First-principles data

C15H15N3O2S (P-1) / r2SCAN+rVV10 / volume: 9.5 Å³/atom
Ca2CuAl7 (P-4m2) / r2SCAN / volume: 20.1 Å³/atom
AgZnAl6 (Amm2) / r2SCAN / volume: 16.0 Å³/atom
HfFe4Al (F-43m) / r2SCAN / volume: 13.4 Å³/atom
Mn4AuS8 (F-43m) / r2SCAN / volume: 18.9 Å³/atom
Li3CeTh2Se6 (C2/m) / r2SCAN / volume: 24.6 Å³/atom
rutile-type CrO2 / r2SCAN+U / volume: 9.5 Å³/atom; vs experiment: volume 9.50 Å³/atom (diffraction)
Ag2OsCl6 (R-3) / r2SCAN+rVV10 / volume: 22.1 Å³/atom